{"formula": "NaSbTe2", "sg": "P63mc", "xc": "r2SCAN", "atomic volume [A^3/atom]": 31.8}
{"formula": "UMoO4", "sg": "P2/c", "xc": "r2SCAN+rVV10", "total magnetic moment per atom [μB/atom]": 0.67}
{"formula": "IrRuBr₆", "sg": "P-31m", "xc": "r2SCAN+rVV10", "atomic volume [A^3/atom]": 26.9}
{"formula": "lanthanum diphosphide (LaP₂)", "sg": "Pnma", "xc": "r2SCAN", "atomic volume [A^3/atom]": 22.7, "experimental value": "LaP2 (Cc): volume 22.77 Å³/atom (diffraction)"}
{"formula": "cobalt(III) fluoride (CoF₃)", "sg": "I4/mmm", "xc": "r2SCAN+U", "maximum on-site magnetic moment [μ_B]": 3.13, "saturation magnetic polarisation Js [T]": 0.00, "E(lowest non-FM order) − E(FM) [meV per magnetic atom]": -164, "experimental value": "CoF3 (rhombohedral VF3 type, R-3c): ordered moment 4.4 μB (for Co, neutron diffraction)"}
{"formula": "Na₂OH₆F₆", "sg": "P2₁/c", "xc": "r2SCAN+rVV10", "atomic volume [A^3/atom]": 9.6}
{"formula": "CuPd₂Fe", "sg": "I4/mmm", "xc": "r2SCAN", "crystal density [g/cm3]": 10.22, "energy relative to competing phases [meV per atom]": -19, "E_coh per atom [eV per atom]": 4.36, "DOS at the Fermi level [per eV per atom]": 0.40}
{"formula": "Zr₃O₄S₂", "sg": "Imm2", "xc": "r2SCAN", "total magnetic moment per atom [μB/atom]": 0.00}
{"formula": "CsZnAs", "sg": "P-6m2", "xc": "r2SCAN+rVV10", "atomic volume [A^3/atom]": 30.0}
{"formula": "Mo2SiS6", "sg": "Aem2", "xc": "r2SCAN+rVV10", "crystal density [g/cm3]": 3.34, "energy relative to competing phases [meV per atom]": 29, "E_coh per atom [eV per atom]": 4.80}
{"formula": "PtLu", "sg": "Fm-3m", "xc": "r2SCAN", "crystal density [g/cm3]": 13.87, "energy relative to competing phases [meV per atom]": 209, "E_coh per atom [eV per atom]": 6.18, "DOS at the Fermi level [per eV per atom]": 0.69}
{"formula": "CaMgSn", "sg": "Pnma", "xc": "r2SCAN", "crystal density [g/cm3]": 3.77, "energy relative to competing phases [meV per atom]": -90, "E_coh per atom [eV per atom]": 2.99, "DOS at the Fermi level [per eV per atom]": 0.04}
{"formula": "Ni₂Gd₃", "sg": "Pnma", "xc": "PBE", "formation enthalpy [eV per atom]": -0.26}
{"formula": "K₃As₇", "sg": "R3", "xc": "r2SCAN", "atomic volume [A^3/atom]": 35.8}
{"formula": "MnGdO₄", "sg": "I4₁/amd", "xc": "r2SCAN+U", "interstitial lithium storage capacity [mAh/g]": 95, "average lithium insertion voltage [V]": 2.90}
{"formula": "lanthanum oxyiodide (LaOI)", "sg": "P4/nmm", "xc": "r2SCAN", "formation enthalpy [eV per atom]": -3.08}
{"formula": "OsTaLiSi", "sg": "F-43m", "xc": "PBE", "atomic volume [A^3/atom]": 14.0}
{"formula": "Al₂ZnCa₂N₄", "sg": "P6₃/mmc", "xc": "r2SCAN", "crystal density [g/cm3]": 3.75, "energy relative to competing phases [meV per atom]": 191, "E_coh per atom [eV per atom]": 4.57}
{"formula": "ThTl₂F₆", "sg": "P-62m", "xc": "r2SCAN", "crystal density [g/cm3]": 7.98, "energy relative to competing phases [meV per atom]": 0, "E_coh per atom [eV per atom]": 5.06}
{"formula": "AgTl₃O₂F₄", "sg": "Pmc2₁", "xc": "r2SCAN", "total magnetic moment per atom [μB/atom]": 0.00}
{"formula": "Cs₂CP₂", "sg": "C2/m", "xc": "r2SCAN", "atomic volume [A^3/atom]": 37.9}
{"formula": "antimony(III) oxyfluoride (SbOF)", "sg": "P2₁/m", "xc": "HSE06", "computed direct band gap [eV]": 4.66}
{"formula": "Fe₂NiS₆", "sg": "Pnnm", "xc": "PBE", "total magnetic moment per atom [μB/atom]": 0.00}
{"formula": "lithium hexafluorostannate (Li₂SnF₆)", "sg": "R-3", "xc": "r2SCAN+rVV10", "shear modulus [GPa]": 16, "elastic modulus [GPa]": 41}